When Sn₂PbSi (No. 160) is calculated with PBE (remark: doubtful: it includes the strain energy of another functional's geometry), the ΔHf is 0.2 eV per atom.
We ran PBEsol on W3MoSi8 (C2/m) (at 2 GPa) and found that its near-Fermi-level density of states (DOS, window half-width ≈ 0.4 eV) is 0.124 states/eV per atom.
When Sc₅InN₆ (No. 65) (biaxial ε∥ = -1%, (100) plane) is calculated with r2SCAN, the average volume per atom is 12 Å³ per atom.
Measurements on unstrained Bi2Te3 (R-3m) find a volume of 33.95 Å³/atom (diffraction). When Bi2Te3 (R-3m) (-1.2% biaxial strain in the (0001) plane) is calculated with GFN1-xTB (tight binding), the average volume per atom is 30 Å³ per atom.
When ordered BiSbSe₁.₅Te₁.₅ (No. 6) (+4.5% shear, axes [100] and [010]) is calculated with PBE+D3(BJ), the energy relative to the unstrained structure is 5.614 meV atom⁻¹ and the shearing stress (τ) is 1.338 GPa.
When ScBi₂FeO₆ (No. 146) (biaxial ε∥ = -1.2%, (0001) plane) is calculated with PET-OMat-S (machine-learned potential), the energy relative to the unstrained structure is 3.364 meV atom⁻¹ and the mean in-plane normal stress in the tension-positive convention is -3.406 GPa.
When Au₃SbS₃ (No. 161) is calculated with PET-OMat-S+D3(BJ) (machine-learned potential) (remark: without LO-TO splitting), the highest Γ-point phonon frequency is 352 cm⁻¹.
We ran PW91 on a 2D form of GaSe (uniaxially strained by +1% along a shortest lattice vector, transverse dimensions unchanged) and found that its energy relative to the unstrained structure is 0.534 meV atom⁻¹ and its uniaxial stress (tension positive) is 0.679 N/m.